Calculated properties

With LDA, we obtain for chalcopyrite CdSnSb2 a cell volume per atom of 33 Å³ per atom. With rigid-ion Morse (force field), we obtain for CuAlTi2O6 (R3) (-1.5% biaxial strain in the (0001) plane) a cell volume per atom of 9 Å³ per atom. With PBE, we obtain for Cs4RuPtF12 (P-3m1, #164) a cell volume per atom of 20 Å³ per atom. Calculations on GeSn2ZnO4 (P4mm, #99) with rev-vdW-DF2 yield a cell volume per atom of 17 Å³ per atom. Calculations on diamond-cubic Ge (Fd-3m) with GFN1-xTB (tight binding) yield a cell volume per atom of 24 Å³ per atom. In experiments on Ge (Fd-3m), the volume is 22.64 Å³/atom (298 K, diffraction). Calculations on Si2GeC (Cm, #8) with PBE yield a cell volume per atom of 15 Å³ per atom. Calculations on Zr3V2N5 (R-3m, #166) (P = 15 GPa) with PBEsol yield a cell volume per atom of 10 Å³ per atom. With SevenNet-0 (machine-learned potential), we obtain for MnZnTiO4 (Imma, #74) (uniaxial strain ∥ [001]: -0.75%) a cell volume per atom of 12 Å³ per atom.